DFT results

Q: What does PET-OMat-S (machine-learned potential) give for ordered Zr0.8Ti0.2N (R-3m, no. 166) (+0.5% biaxial strain in the (0001) plane)?
A: The energy relative to the unstrained structure is 0.729 meV/atom and the mean in-plane stress σ_∥ (positive = tensile) is 1.995 GPa.

Task: estimate the vdW-DF result for the bismuth aluminum oxide BiAlO3 (R3m, no. 160) (remark: doubtful: it includes the strain energy of another functional's geometry).
Answer: formation energy per atom -1.58 eV per atom

Task: estimate the DFT (PBE) result for RuCo3GeSi3 (R3, no. 146).
Answer: unit-cell edge length a 6.421 Å, unit-cell edge length c 8.024 Å, mass per unit volume 7.561 g/cm^3 and average nearest-neighbor distance 2.347 Å

Q: What does HSE06@PBE give for Ga3PAsSb (Imm2, no. 44) (-0.5% biaxial strain in the (001) plane)?
A: The theoretical energy band gap is 1.02 eV.

Q: What does DFT-LDA give for In3GaSe4 (Cmmm) (+3% uniaxial strain along [001])?
A: The DOS near E_F (about ±0.2 eV) is 0.388 states/eV per atom.

Task: estimate the DFT (PBE) result for BaCaNb2O6 (P4/mmm) (-3% biaxial strain in the (001) plane).
Answer: theoretical energy band gap 0.00 eV

Task: estimate the AM05 result for an atomically thin sheet of GeSe2 (remark: doubtful).
Answer: workfunction 5.64 eV

Q: What does PBE+D3(BJ) give for the gallium sulfide GaS (R-3m, no. 166) (-1% uniaxial strain along [1-100])?
A: The energy relative to the unstrained structure is 0.741 meV/atom and the σ (uniaxial, tension positive) is -0.968 GPa.

Task: estimate the PBEsol+U result for Li8TiGeO8 (Amm2, no. 38) (remark: doubtful).
Answer: harmonic mean of the directional hole effective masses 2.946 m₀

Task: estimate the SCAN result for HfGeSi2O8 (I-4m2, no. 119) (remark: doubtful: it includes the strain energy of another functional's geometry).
Answer: formation energy per atom -2.77 eV per atom

Q: What does LAK give for NbW3S7Se (Pm, no. 6) (+1.5% uniaxial strain along [010]) (remark: doubtful)?
A: The DOS near E_F (about ±0.4 eV) is 0.213 states/eV per atom.

Task: estimate the PBE+D3(BJ) result for SbGaSe2Te (Cm) (-1% biaxial strain in the (100) plane).
Answer: unit-cell edge length a 19.11 Å, b lattice parameter 3.894 Å, unit-cell edge length c 6.844 Å, mass per unit volume 6.261 g/cm^3, average nearest-neighbor distance 2.737 Å and smallest first-neighbour distance of selenium 2.572 Å

Task: estimate the DFT (PBE) result for CsCl-type YZn.
Answer: DOS near E_F (about ±0.2 eV) 1.125 states/eV per atom and average v_F 3.050 10⁵ m/s

Q: What does DFT (PBEsol) give for LaGaGe (I41md)?
A: The volume is 22.5 Å³/atom.

Q: What does r2SCAN meta-GGA give for W3GeO8 (Pmmm)?
A: The mass per unit volume is 9.643 g/cm^3, the average nearest-neighbor distance is 1.935 Å, the unit-cell edge length a is 2.758 Å, the b lattice parameter is 6.791 Å, the unit-cell edge length c is 6.914 Å and the average nearest-neighbor distance at the 6-coordinate W site is 2.020 Å.

Task: estimate the r2SCAN meta-GGA result for a sheet of ZrTiP2Cl2 (remark: doubtful).
Answer: CBM depth below vacuum 4.84 eV

Task: estimate the DFT (PBEsol) result for MnAl2Te4 (Fmm2) (-2.4% biaxial strain in the (001) plane).
Answer: unit-cell edge length a 8.113 Å, b lattice parameter 8.138 Å, unit-cell edge length c 12.48 Å, mass per unit volume 4.991 g/cm^3, average nearest-neighbor distance 2.629 Å and smallest first-neighbour distance of tellurium 2.623 Å

Task: estimate the DFT (PBEsol) result for RuRhCo2 intermetallic (Cm, no. 8).
Answer: net magnetization 0.77 μ_B/atom

Task: estimate the revPBE result for BaSr2TiWO8 (R3m, no. 160) (remark: doubtful: it includes the strain energy of another functional's geometry).
Answer: formation energy per atom -2.64 eV per atom

In the lab, unstrained Na2ZnSiO4 (Pc) shows a volume of 12.51 Å³/atom (diffraction).
Q: What does r2SCAN meta-GGA give for Na2ZnSiO4 (Pc, no. 7) (+2.4% biaxial strain in the (001) plane)?
A: The volume is 12.7 Å³/atom.

Q: What does r2SCAN meta-GGA give for ordered Mg0.5Hg0.25Zn0.25O (P4/mmm, no. 123)?
A: The DOS near E_F (about ±0.2 eV) is 0.085 states/eV per atom.

Task: estimate the optB88-vdW result for ordered CsCaCl1.5Br1.5 (Pmm2, no. 25).
Answer: electron effective mass 0.36 m₀

Task: estimate the PBE+D3(BJ) result for the zirconium sulfide ZrS2 (I4_1/amd, no. 141).
Answer: volume 22.8 Å³/atom

Task: estimate the DFT-LDA result for NiHgAl4 intermetallic (R-3m, no. 166) (-3% biaxial strain in the (0001) plane).
Answer: DOS near E_F (about ±0.2 eV) 0.293 states/eV per atom

Q: What does r2SCAN meta-GGA give for AuAg9In2 (Cmmm)?
A: The maximum distance from In to its first-shell neighbors is 3.008 Å.

Task: estimate the DFT (PBEsol) result for NiPd (R-3m) (at 3 GPa).
Answer: unit-cell edge length a 2.643 Å, unit-cell edge length c 12.47 Å, mass per unit volume 10.90 g/cm^3, average nearest-neighbor distance 2.578 Å and average nearest-neighbor distance at the 12-coordinate Ni site 2.611 Å

Q: What does DFT (PBEsol) give for Cd6S3SeTe2 (P3m1)?
A: The unit-cell edge length a is 4.305 Å, the unit-cell edge length c is 21.18 Å, the mass per unit volume is 5.395 g/cm^3 and the average nearest-neighbor distance is 2.590 Å.

Task: estimate the GW (G0W0@PBE) result for the thallium gallium selenide TlGaSe2 (I4/mcm, no. 140).
Answer: theoretical lowest direct bandgap 0.806 eV

Q: What does DFT (PBE) give for the barium aluminum hafnium oxide BaAl2HfO6 (Imm2, no. 44)?
A: The harmonic mean of the directional hole effective masses is 1.186 m₀.

Experiment gives unstrained CuInTe2 (I-42d) a volume of 29.33 Å³/atom (diffraction).
Q: What does PBE+D4 give for the copper indium telluride CuInTe2 (C2/m, no. 12) (+1% biaxial strain in the (100) plane)?
A: The volume is 24.7 Å³/atom.

Q: What does HSE06 hybrid DFT give for the strontium scandium tantalum oxide Sr2ScTaO6 (P4/mmm, no. 123)?
A: The theoretical energy band gap is 2.62 eV.

Task: estimate the DFT (PBEsol) result for the chromium indium oxide CrIn2O4 (Fd-3m, no. 227) (remark: not the ground state).
Answer: largest single-site spin moment (m_max) 2.874 Bohr magnetons